rev-vdW-DF2 gives Ge2VSbTe5 (P3m1, trigonal) a lattice parameter a of 4.160 Å, a c-axis length of 16.67 Å, a mass density of 6.354 g/cm^3 and a mean NN distance of 2.876 Å.

PBE gives Zr9WMn3Ni (P63/mmc, hexagonal) a lattice parameter a of 8.686 Å and a c-axis length of 8.125 Å.

PBE gives β-NaS (P63/mmc) (+0.5% uniaxial strain along [0001]) a lattice parameter a of 4.504 Å, a c-axis length of 10.33 Å, a mass density of 2.015 g/cm^3, a mean NN distance of 2.540 Å, a shortest S–X distance (X in the first shell) of 2.170 Å and a first-shell S bond distance (max.) of 2.170 Å. In the lab, unstrained NaS (β, Li2O2 type, P63/mmc) shows a = 4.494, c = 10.228 Å (X-ray diffraction) and a density of 2.05 g/cm³.

PBE+U predicts that V4Co2O9F3 (C2, monoclinic) has a lattice parameter a of 8.747 Å, a lattice parameter b of 6.980 Å, a c-axis length of 6.941 Å and a conventional unit cell angle β of 109.9 °.

PBEsol predicts that Fe3NiN (Pm-3m) has a lattice parameter a of 3.716 Å, a mass density of 7.775 g/cm^3, a mean NN distance of 2.012 Å, a shortest N–X distance (X in the first shell) of 1.858 Å and a first-shell N bond distance (max.) of 1.858 Å. As measured, it has a = 3.79 Å (cubic antiperovskite).

PBE+U predicts that Fe2S3O9 (P63/m) has a lattice parameter a of 7.952 Å and a c-axis length of 7.367 Å.

r²SCAN+D3(BJ) predicts that BPS4 (I222, orthorhombic) (+1.2% biaxial strain in the (001) plane) has a lattice parameter a of 5.295 Å, a lattice parameter b of 5.667 Å, a c-axis length of 8.708 Å, a mass density of 2.161 g/cm^3, a mean NN distance of 1.956 Å and a shortest P–X distance (X in the first shell) of 2.044 Å. When BPS4 (I222) is measured, a = 5.25, b = 5.6, c = 9.04 Å (diffraction, on the paper's own axes). When unstrained BPS4 (α, orthorhombic, I222) is measured, the density is 1.98 g/cm³ (experimental, not X-ray).

PBE gives Ta11V2Co13 (R-3m, rhombohedral) a lattice parameter a of 4.883 Å and a c-axis length of 51.66 Å.

PBEsol predicts that Ca3Ag3PAs2 (P-6, hexagonal) has a lattice parameter a of 7.037 Å, a c-axis length of 4.218 Å, a mass density of 5.735 g/cm^3 and a mean NN distance of 2.752 Å.

r2SCAN predicts that HfZrSiGe (Pm, monoclinic) (-2% biaxial strain in the (001) plane) has a lattice parameter a of 5.214 Å, a lattice parameter b of 3.707 Å, a c-axis length of 7.655 Å, a mass density of 8.832 g/cm^3, a mean NN distance of 2.580 Å and a shortest Zr–X distance (X in the first shell) of 2.675 Å.

PBE+D3(BJ) predicts that TlHg3O2 (Pmma, orthorhombic) has a lattice parameter a of 7.304 Å, a lattice parameter b of 6.308 Å, a c-axis length of 6.017 Å, a mass density of 10.04 g/cm^3 and a mean NN distance of 2.276 Å.

PBE predicts that rhodochrosite (MnCO3) (-2% biaxial strain in the (0001) plane) has a lattice parameter a of 4.709 Å, a c-axis length of 16.12 Å, a mass density of 3.699 g/cm^3, a mean NN distance of 1.475 Å, a shortest C–X distance (X in the first shell) of 1.298 Å and a first-shell C bond distance (max.) of 1.298 Å. In the lab, unstrained MnCO3 (rhodochrosite, R-3c) shows a = 4.777, c = 15.664 Å and a density of 3.7 g/cm³ (at STP).

PBEsol gives half-Heusler MgCuBi (F-43m, cubic) a lattice parameter a of 6.337 Å, a mass density of 7.749 g/cm^3 and a mean NN distance of 2.744 Å. As measured, it has a = 6.256 Å (cubic fluorite-like).

PBE gives ScIn2GaO6 (P-6m2, hexagonal) (at 4 GPa) a lattice parameter a of 3.403 Å, a c-axis length of 12.30 Å, a mass density of 5.928 g/cm^3, a mean NN distance of 2.042 Å, a shortest In–X distance (X in the first shell) of 2.213 Å and a first-shell In bond distance (max.) of 2.231 Å.

PBEsol gives Ba2ZrSnO6 (Fm-3m, cubic) a lattice parameter a of 8.301 Å, a mass density of 6.742 g/cm^3, a mean NN distance of 2.244 Å, a shortest Ba–X distance (X in the first shell) of 2.935 Å and a first-shell Ba bond distance (max.) of 2.935 Å.

PBEsol predicts that PdAu4 (C2/m, monoclinic) has a lattice parameter a of 9.431 Å, a lattice parameter b of 2.906 Å, a c-axis length of 6.954 Å, a mass density of 18.05 g/cm^3, a mean NN distance of 2.820 Å and a conventional unit cell angle β of 120.3 °.

PBE predicts that InGa2AlP4 (Pm) (+1.5% biaxial strain in the (010) plane) has a lattice parameter a of 6.983 Å, a lattice parameter b of 3.939 Å, a c-axis length of 6.993 Å, a mass density of 3.709 g/cm^3, a mean NN distance of 2.421 Å and a shortest Al–X distance (X in the first shell) of 2.384 Å.

PBE predicts that Mn3S2Se (I-4m2, tetragonal) (-3.6% biaxial strain in the (001) plane) (remark: not the ground state) has a lattice parameter a of 3.911 Å, a c-axis length of 18.02 Å, a mass density of 3.709 g/cm^3, a mean NN distance of 2.447 Å, a shortest Se–X distance (X in the first shell) of 2.540 Å and a first-shell Se bond distance (max.) of 2.540 Å.

PBEsol predicts that ordered Si0.5Ge0.5 (P3m1, trigonal) (+0.75% biaxial strain in the (0001) plane) has a lattice parameter a of 3.962 Å, a c-axis length of 9.580 Å, a mass density of 3.853 g/cm^3, a mean NN distance of 2.391 Å, a shortest Si–X distance (X in the first shell) of 2.347 Å and a first-shell Si bond distance (max.) of 2.420 Å.

PBEsol gives hexagonal Li3P (P63/mmc) a lattice parameter a of 4.229 Å, a c-axis length of 7.557 Å, a mass density of 1.470 g/cm^3, a mean NN distance of 2.475 Å, a shortest P–X distance (X in the first shell) of 2.442 Å and a first-shell P bond distance (max.) of 2.745 Å. In experiments on Li3P (P63/mmc), a = 4.26, c = 7.58 Å (Na3As type) and the density is 1.43 g/cm³ (Na3As type, 298 K).

PBE+D3(BJ) gives HfSSe (P21/m, monoclinic) (-1.6% uniaxial strain along [001]) a lattice parameter a of 5.987 Å, a lattice parameter b of 3.672 Å, a c-axis length of 6.222 Å, a mass density of 7.030 g/cm^3, a mean NN distance of 2.567 Å and a shortest Hf–X distance (X in the first shell) of 2.528 Å.

PBE gives skutterudite CoP3 a lattice parameter a of 7.721 Å, a mass density of 4.383 g/cm^3, a mean NN distance of 2.223 Å, a shortest Co–X distance (X in the first shell) of 2.223 Å and a first-shell Co bond distance (max.) of 2.223 Å. Measurements on it find a = 7.707 Å (skutterudite, 298 K) and a density of 4.407 g/cm³ (x-ray).

PBEsol gives TiNbN2 (C2/m) (-3% biaxial strain in the (001) plane) a lattice parameter a of 12.84 Å, a lattice parameter b of 2.933 Å, a c-axis length of 6.230 Å, a mass density of 7.318 g/cm^3, a mean NN distance of 2.076 Å and a shortest Ti–X distance (X in the first shell) of 2.038 Å.

PBE predicts that Al3B2As3Sb2 (R3m, rhombohedral) (at 4 GPa) has a lattice parameter a of 3.852 Å, a c-axis length of 48.38 Å, a mass density of 4.574 g/cm^3 and a mean NN distance of 2.313 Å.

PBE gives Tb3Mn8In4 (P63mc) a lattice parameter a of 9.243 Å and a c-axis length of 7.743 Å.

PBE predicts that MnS (P63/mmc, hexagonal) (-1.2% uniaxial strain along [0001]) has a lattice parameter a of 3.554 Å, a c-axis length of 5.860 Å, a mass density of 4.508 g/cm^3, a mean NN distance of 2.521 Å, a shortest Mn–X distance (X in the first shell) of 2.521 Å and a first-shell Mn bond distance (max.) of 2.521 Å. Experimentally, unstrained MnS (cubic) has a density of 3.99 g/cm³ (298 K).

LDA gives ordered W0.25Mo0.75N (P3m1, trigonal) (+0.8% biaxial strain in the (0001) plane) a lattice parameter a of 2.841 Å, a c-axis length of 22.44 Å, a mass density of 11.17 g/cm^3, a mean NN distance of 2.139 Å, a shortest W–X distance (X in the first shell) of 2.115 Å and a first-shell W bond distance (max.) of 2.185 Å.

PBE gives Er2Mn6As5 (I4/mmm, tetragonal) a lattice parameter a of 3.839 Å and a c-axis length of 28.68 Å.

PBE gives TiVSi4 (F222, orthorhombic) (at 1.5 GPa) a lattice parameter a of 4.677 Å, a lattice parameter b of 8.094 Å, a c-axis length of 8.441 Å, a mass density of 4.389 g/cm^3, a mean NN distance of 2.495 Å and a shortest Ti–X distance (X in the first shell) of 2.514 Å.

r2SCAN predicts that Zr2TiPtSi4 (Pm) (+1% biaxial strain in the (100) plane) has a lattice parameter a of 5.214 Å, a lattice parameter b of 3.846 Å, a c-axis length of 6.564 Å, a mass density of 6.846 g/cm^3, a mean NN distance of 2.542 Å and a shortest Si–X distance (X in the first shell) of 2.432 Å.

PBE gives InBP2 (P-4m2, tetragonal) (+3% biaxial strain in the (001) plane) a lattice parameter a of 3.702 Å, a c-axis length of 5.477 Å, a mass density of 4.149 g/cm^3, a mean NN distance of 2.221 Å, a shortest In–X distance (X in the first shell) of 2.512 Å and a first-shell In bond distance (max.) of 2.512 Å.

PBE+D3(BJ) predicts that CrF2 (P21/c) (+1.2% biaxial strain in the (100) plane) has a lattice parameter a of 3.584 Å, a lattice parameter b of 4.727 Å, a c-axis length of 5.579 Å, a mass density of 3.738 g/cm^3, a mean NN distance of 1.984 Å and a shortest F–X distance (X in the first shell) of 1.984 Å. As measured, CrF2 (P21/c) has a = 3.513, b = 4.713, c = 5.565 Å (293 K, powder XRD, on the paper's own axes). As measured, unstrained CrF2 (P21/c) has a density of 3.79 g/cm³ (298 K).